Computed values

Within PET-OMAD-S (machine-learned potential), TiCa$_{2}$SiO$_{6}$ (P4/mmm) (P4/mmm ordering, 33% unlike pairs) is found to have a volume of 10 Å³ per atom. Measurements on TiCa2SiO6 (Fm-3m) find a volume of 10.17 Å³/atom (diffraction).
NaEuHfWO6 (F-43m) was studied in DFT (PBEsol), where its volume equals 13 Å³ per atom.
CaK$_{2}$C$_{2}$O$_{6}$ (R$\bar{3}$m) ((0001) biaxial strain, ε = -3%) was studied in DFT-LDA, where its volume equals 12 Å³ per atom. As measured, unstrained CaK2C2O6 (R-3m) has a volume of 13.76 Å³/atom (diffraction).
Cd$_{2}$OS (P3m1) ((0001) biaxial strain, ε = +1.2%) was studied in rev-vdW-DF2, where its volume equals 21 Å³ per atom.
W$_{3}$NbS$_{8}$ (P$\bar{6}$m2) ((0001) biaxial strain, ε = -2.4%) was studied in GFN1-xTB (tight binding), where its volume equals 16 Å³ per atom.
Within MACE-MPA-0 (machine-learned potential), HfVO4 (P-4m2) is found to have a volume of 10 Å³ per atom.
Within AM05, c-boron nitride is found to have a volume of 6 Å³ per atom. Measurements on it find a volume of 5.91 Å³/atom (diffraction).
Cu$_{3}$CdO$_{4}$ (Pm) was studied in revTPSS, where its volume equals 12 Å³ per atom.
Within rev-vdW-DF2, In$_{2}$NCl (Pmn2$_{1}$) is found to have a volume of 22 Å³ per atom.
Ni$_{2}$RuFe$_{2}$ (I4mm) was studied in DFT (PBEsol), where its volume equals 11 Å³ per atom.
Within PET-OMat-S (machine-learned potential), NbSc$_{2}$SrO$_{6}$ (R32) (3 GPa) is found to have a volume of 13 Å³ per atom.
Ni$_{2}$SrAs$_{2}$ (I4/mmm) ((001) biaxial strain, ε = +1.2%) was studied in MACE-MPA-0 (machine-learned potential), where its volume equals 18 Å³ per atom.
Within PET-OMat-S+D3(BJ) (machine-learned potential), Ga3AlP2As2 (Cm) (-1.5% uniaxial strain along [001]) is found to have a volume of 21 Å³ per atom.
Within DFT (PBE), ordered Nb$_{0.5}$Ta$_{0.5}$Si (Pmm2) is found to have a volume of 16 Å³ per atom.
Cu$_{2}$Co$_{3}$ (Immm) (under uniaxial strain of +1.6% in the [100] direction) was studied in DFT-LDA, where its volume equals 10 Å³ per atom.
Within PBE+U, SnAl$_{3}$Ga$_{2}$Eu$_{5}$ (P$\bar{6}$m2) is found to have a volume of 27 Å³ per atom.